Crystal, Symmetry, Case, experiment, Theory, Remark, Result
tetragonal C1 Hf1 N1 V1, P4/mmm, -, -, MS2, -, electronic density of states near the Fermi level (within about 0.2 eV) 0.603 states/eV per atom; mean magnitude of the group velocity on the Fermi surface 4.501 10⁵ m/s
quartz (silicon(IV) oxide), P3_221, (0001)-plane biaxial strain: -2%, "unstrained SiO2 (α quartz, P3121): a = 4.9, c = 5.39 Å (298 K); unstrained SiO2 (α-quartz (low quartz), P3121): density 2.65 g/cm³", GGA-PBE, -, a-axis lattice constant 4.928 Å; lattice parameter c 5.539 Å; volumetric mass density 2.569 g cm⁻³; average nearest-neighbor distance 1.624 Å; shortest Si nearest-neighbour distance 1.624 Å; largest Si–ligand distance in the first coordination shell 1.629 Å
orthorhombic ordered Mg0.25Cd0.25Zn0.5O, Amm2, -1.6% [010] uniaxial strain, -, HSE06@PBE, -, calculated bandgap energy 2.29 eV
B20 cobalt monosilicide, P2_13, (001)-plane biaxial strain: -1%, "unstrained CoSi (P213): highest zone-centre phonon 420 cm⁻¹ (single crystal, infrared reflectivity)", PET-MAD-S 1.6 (machine-learned potential), without LO-TO splitting, highest-frequency Γ mode without LO–TO splitting 451 cm^-1
orthorhombic Ge1 Mn1 Pd3 Si1, Pnma, -, -, GGA-PBE, -, magnetization M 0.58 μ_B/atom
trigonal C4 Hf2 Si1 W1, P3m1, pressure: 4 GPa, -, r²SCAN, -, relative change in volume ΔV/V_0 -2.036 %
Ag3In2Sn, P4/mmm, +2.25% uniaxial strain along [100], -, MACE-MPA-0 (machine-learned potential), -, atomic volume 21.8 Å3/atom
monoclinic ordered WS1.75Se0.25, Cm, -, -, PBE+D3(BJ), -, directionally averaged hole effective mass (harmonic mean) 0.664 mₑ
monoclinic Ge4 Ni2 Pd1 Ru1, Pm, -, -, MACE-MPA-0 (machine-learned potential), -, bulk modulus B_0 127 GPa
orthorhombic ordered FeSn0.25Ge1.75, Amm2, (100)-plane biaxial strain: -1%, -, SevenNet-l3i5 (machine-learned potential), -, atomic volume 14.9 Å3/atom
cubic Pb3 Tl1, Fm-3m, -, -, PET-OMat-S (machine-learned potential), -, formation energy from the elements 0.00 eV per atom
trigonal ordered InSe0.75S0.25, P3m1, "+1.5% (0001) biaxial strain, out-of-plane dimension fixed", -, PET-MAD-S 1.6+D3(BJ) (machine-learned potential), -, "energy relative to the unstrained structure 3.727 meV/atom; average in-plane normal stress (+ tensile, − compressive) 1.338 GPa"
Ta2VTiSi4, Pmm2, +4.5% shear strain between [010] and [001], -, r²SCAN, -, average nearest-neighbor distance 2.555 Å; shortest V nearest-neighbour distance 2.509 Å; largest V–ligand distance in the first coordination shell 3.061 Å
monoclinic ordered Si0.5Ge0.25Sn0.25, Cm, (001)-plane biaxial strain: +1%, -, GFN1-xTB (tight binding), -, "energy relative to the unstrained structure 2.020 meV/atom; average in-plane normal stress (+ tensile, − compressive) 1.350 GPa"
cubic aluminium antimonide (AlSb), F-43m, -, bulk modulus 58 GPa (zincblende), r²SCAN+rVV10, -, bulk modulus B_0 57 GPa
rhombohedral ordered In0.6Al0.4P, R3m, -, -, GFN1-xTB (tight binding), -, "elastic modulus C44 24.75 GPa; Poisson's ratio (Hill) 0.319; theoretical Vickers hardness (H_v, empirical model) 4.208 GPa; aggregate compressional wave velocity V_P 5.267 km s⁻¹; S-wave velocity of the polycrystalline material 2.714 km s⁻¹; Debye temperature from elastic constants 312.4 K"
orthorhombic ordered W0.75Mo0.25Se2, Pmm2, -1.6% [100] uniaxial strain, -, GFN1-xTB (tight binding), -, calculated bandgap energy 1.21 eV
rhombohedral Cr1 Na1 Se2, R-3m, +0.75% [1-100] uniaxial strain, "unstrained Cr1 Na1 Se2 (R-3m): volume 20.34 Å³/atom (4 K, diffraction)", MACE-MPA-0 (machine-learned potential), -, atomic volume 21.3 Å3/atom
KAuRe2O8, I-4, -, -, LDA+U, -, directionally averaged hole effective mass (harmonic mean) 3.930 mₑ
tetragonal Au1 P1 S4, I-4, -, -, r²SCAN, -, lowest q = 0 optical phonon frequency ν_opt (minus sign if imaginary) 94.77 cm^-1
CaF2, P4/mmm, -, -, vdW-DF, -, relative energy vs. the Pnma polymorph 237.0 meV/atom
Zr2CSn MAX phase, -, -, -, PW91, -, electronic density of states near the Fermi level (within about 0.2 eV) 0.396 states/eV per atom
MnZn4S5, P3m1, -2.4% biaxial strain in the (11-20) plane, -, MACE-MPA-0+D3(BJ) (machine-learned potential), -, atomic volume 19.3 Å3/atom
Cs4Si3Se3, Fmm2, -, -, r²SCAN, -, volumetric mass density 3.698 g cm⁻³; average nearest-neighbor distance 2.876 Å; a-axis lattice constant 8.812 Å; b 10.79 Å; lattice parameter c 16.10 Å; average first-shell bond length around the Se site 2.431 Å
orthorhombic bismuth selenide chloride (BiSeCl), Pnma, pressure: 4.5 GPa, -, PBE0@PBE, -, calculated min. direct gap 2.545 eV
Mo2SeTe3, -, "sheet, +1% uniaxial strain in its plane, at right angles to a shortest lattice vector, other dimensions held", -, r²SCAN, doubtful, electron affinity (EA) 3.63 eV
orthorhombic ordered Hf0.5Zr0.5Ta0.5Nb0.5O4, Cmm2, -, -, PET-OMat-S (machine-learned potential), -, atomic volume 12.6 Å3/atom
hexagonal Ag2 Cu1 Li1 Se2, P-6m2, -, -, revPBE, -, calculated bandgap energy 0.00 eV
cubic strontium titanium trioxide, Pm-3m, (001)-plane biaxial strain: +0.75%, unstrained SrTiO3 (Pm-3m): volume 11.91 Å³/atom (diffraction), r²SCAN, -, atomic volume 12.1 Å3/atom
tetragonal C1 O2 Ti2, I-4m2, (110)-plane biaxial strain: +1.2%, -, PBE+D3(BJ), -, out-of-plane strain ε_⊥ for the (110) orientation -1.008 %
monoclinic B3 Ga1 N2 P2, Cm, (001)-plane biaxial strain: -2%, -, PBE+D3(BJ), -, largest B–ligand distance in the first coordination shell 1.641 Å; out-of-plane strain ε_⊥ for the (001) orientation 1.047 %
PbHgF3, R3c, -, -, GGA-PBEsol, -, calculated bandgap energy 0.00 eV